Calculated properties

Q: What does DFT (PBEsol) give for K2CdGeSe3S [Cmc2_1]?
A: The hole mass (harmonic mean over directions) is 0.903 m_e and the energy relative to the Cm order is -1.059 meV/atom.

Q: What does v2-sregTM give for RbCrVCl6 [P312]?
A: The net moment is 0.67 μB per atom.

Task: estimate the PET-OMat-S (machine-learned potential) result for Cs2CaMn2Te4 [C2/m] (+2.4% biaxial (010) strain at constant perpendicular cell length).
Answer: energy relative to the unstrained cell 5.285 meV/atom and mean in-plane stress, positive in tension 0.861 GPa

Task: estimate the hybrid DFT (HSE06) result for bismuth oxysulfide [Pnnm].
Answer: lattice constant a 3.905 Å, lattice constant b 11.92 Å, lattice constant c 3.833 Å, density 8.972 g/cm³, mean distance to the nearest neighbour 2.359 Å and shortest distance from O to its first shell of neighbours 2.201 Å
Measurements on it find a = 3.874 Å (X-ray diffraction, on the paper's own axes).

Q: What does hybrid DFT (HSE06) give for BiGaCl6 [R-3] (at the lattice parameters of BiAlCl6)?
A: The elastic constant C33 is 59.56 GPa, the elastic constant C44 is 27.29 GPa, the Poisson's ratio (Hill average) is 0.234, the longitudinal speed of sound in a polycrystal is 3.565 km/s, the transverse speed of sound in a polycrystal is 2.100 km/s and the elastic Debye temperature is 237.1 K.

Q: What does DFT (r2SCAN) give for NiCdC6N6 [Fm-3m]?
A: The calculated smallest direct gap is 3.828 eV.

Task: estimate the DFT (PBEsol) result for Zr2AuAl3 [R-3m].
Answer: volume 17.4 Å³ per atom

Q: What does hybrid DFT (HSE06) give for Mg2Cd3S3Se2 [Imm2] (-0.5% uniaxial strain along [001])?
A: The longest distance from Cd to its first shell of neighbours is 2.642 Å and the mean transverse strain is 0.203 %.

Q: What does rev-vdW-DF2 give for TaSn3Se8 [P3m1]?
A: The energy of formation is -0.41 eV per atom.

Q: What does rev-vdW-DF2 give for Ti2V2SSe7 [P3m1] (on the lattice of Ti2Mo2SSe7)?
A: The net moment is 0.14 μB per atom.

Q: What does DFT (r2SCAN) give for Ca4Hf3O10 [I4/mmm]?
A: The volume is 13.7 Å³ per atom.

Q: What does WC give for orthorhombic tridymite (silicon dioxide) [C222_1] (uniaxial strain ε = -1% along [100])?
A: The volume is 13.8 Å³ per atom.
In experiments on unstrained SiO2 (C2221), the volume is 15.08 Å³/atom (diffraction).

Task: estimate the HSE06+D3 result for Ag2BiSbS2Cl4 [Amm2].
Answer: volume 23.9 Å³ per atom

Q: What does SevenNet-0 (machine-learned potential) give for FeRhPtNi [Pmmm]?
A: The shear modulus (Hill average) is 76.00 GPa, the Young's modulus (Hill average) is 196.4 GPa, the Poisson's ratio (Hill average) is 0.292, the longitudinal speed of sound in a polycrystal is 4.455 km/s, the transverse speed of sound in a polycrystal is 2.413 km/s and the elastic Debye temperature is 339.9 K.

Q: What does DFT (r2SCAN) give for Ta4CoFe3 [P4/mmm]?
A: The elastic constant C13 is 161.4 GPa, the elastic constant C33 is 321.9 GPa, the elastic constant C44 is 71.95 GPa, the largest spin moment on one atom is 1.630 μB, the Poisson's ratio (Hill average) is 0.342 and the longitudinal speed of sound in a polycrystal is 4.806 km/s.

Q: What does DFT (PBEsol) give for LaAlO [P4/nmm] (+2% biaxial (001) strain at constant perpendicular cell length)?
A: The density of states within about 0.2 eV of the Fermi level is 0.544 states/eV per atom, the energy relative to the unstrained cell is 6.890 meV/atom and the mean in-plane stress, positive in tension is 2.506 GPa.

Task: estimate the DFT (r2SCAN) result for ordered Si0.1Ge0.9 [I-4m2].
Answer: density 5.029 g/cm³, mean distance to the nearest neighbour 2.441 Å, lattice constant a 3.996 Å, lattice constant c 28.20 Å and mean distance from the Si site to its 4 nearest neighbours 2.417 Å

Task: estimate the HSE06+D3(BJ) result for V2Hf2S5Se3 [Pm].
Answer: net moment 0.20 μB per atom

Task: estimate the DFT (r2SCAN) result for MgSiAsP [C2] (I212121 configuration).
Answer: volume 22.0 Å³ per atom

Task: estimate the DFT (PBEsol) result for Mn2Ir2Co2GaSi [P-4m2].
Answer: elastic constant C13 212.8 GPa, elastic constant C33 298.4 GPa, elastic constant C44 132.4 GPa, largest spin moment on one atom 3.263 μB, Poisson's ratio (Hill average) 0.339 and longitudinal speed of sound in a polycrystal 5.487 km/s

Task: estimate the N12-SX result for Pd2Te [P6_3/mmc].
Answer: calculated band gap 0.00 eV

Q: What does DFT (r2SCAN) give for Au2Cu3NiSn2 [Amm2]?
A: The calculated band gap is 0.00 eV.

Task: estimate the hybrid DFT (HSE06) result for RbKLiP [P2_1/m] (remark: doubtful).
Answer: hole mass (harmonic mean over directions) 3.904 m_e

Q: What does r2SCAN+D4 give for C14H18Br2I2N2 [P-1]?
A: The energy of formation is -0.17 eV per atom.